First-principles data

[DFT (PBEsol)] ZrMoCN (P31m): bulk modulus B = 255 GPa
[HSE06 hybrid DFT] LiHfRhSi (F4̄3m): CBM effective mass = 0.84 m0
[r2SCAN meta-GGA] Cu₂PS₄ (I4̄2m): frequency of the lowest Γ-point optical mode (negative values denote imaginary frequencies) = 88.57 cm⁻¹
[DFT (PBEsol)] Au₅Sn (C2/m): density of electronic states g(E) within roughly 0.2 eV on either side of the Fermi level = 0.270 states/eV per atom
[rVV10] α-GeSe, under biaxial strain of -1.5% in the (001) plane, other dimensions fixed: theoretical bandgap energy = 0.75 eV [expt.: unstrained GeSe (Pnma): band gap 1.08 eV (powder, optical reflectance)]
[LDA+U] BaMo₂O₄ (I4₁/amd), in the CaMo₂O₄ lattice: maximum spin magnetic moment on a single atom = 2.318 Bohr magnetons
[r2SCAN meta-GGA] InSnF5 (Immm), +0.75% biaxial strain in the (001) plane: theoretical minimum direct energy gap = 3.308 eV
[DFT-LDA] Ni₂Ru₃ (R3̄m), in the Ni₂Cu₃ lattice: density of electronic states g(E) within roughly 0.2 eV on either side of the Fermi level = 1.260 states/eV per atom
[RS-DDH+SOC] InGaI6 (C2), on the lattice of InGaAt6: theoretical minimum direct energy gap = 2.551 eV
[DFT (PBEsol)] KNaTiF₆ (P312), biaxially strained by +2% in the (101̄0) plane: cell volume per atom = 17.0 Å^3/atom
[DFT (PBEsol)] Ti₃Mo₄ (R3̄m): density of electronic states g(E) within roughly 0.2 eV on either side of the Fermi level = 1.204 states/eV per atom, Hill shear modulus = 47.01 GPa, Hill Young's modulus E_H = 130.3 GPa, elastic stiffness c11 = 247.1 GPa, elastic stiffness c12 = 172.0 GPa, elastic stiffness c13 = 145.0 GPa
[MACE-MPA-0 (machine-learned potential)] Ag3PO4 (I-42m): cell volume per atom = 15.0 Å^3/atom [expt.: Ag3PO4 (P-43n): volume 13.68 Å³/atom (diffraction)]
[r2SCAN+rVV10] Na₂MgPbSe₄ (I4̄), at 1 GPa (remark: doubtful: it relaxed to a cell whose proportions differ from the given one's by over 8%): cell volume per atom = 27.5 Å^3/atom
[MACE-MPA-0 (machine-learned potential)] TaRh5 (Cmmm): Hill shear modulus = 133.8 GPa, Hill Young's modulus E_H = 344.8 GPa, Poisson's ratio ν_H in the Hill approximation = 0.289, polycrystalline longitudinal sound velocity = 5.856 km/s, S-wave velocity of the polycrystalline material = 3.191 km/s, Debye temperature from elastic wave velocities = 433.1 K
[OFR2] trigonal BaSi₂, under uniaxial strain of -1.2% in the [0001] direction: density of electronic states g(E) within roughly 0.2 eV on either side of the Fermi level = 0.326 states/eV per atom, average Fermi velocity = 5.477 10⁵ m/s, elastic strain energy = 1.195 meV per atom, uniaxial tensile stress (negative in compression) = -0.819 GPa
[DFT-LDA] CdGa₂Se₂Te₂ (C2): formation energy = -0.43 eV/atom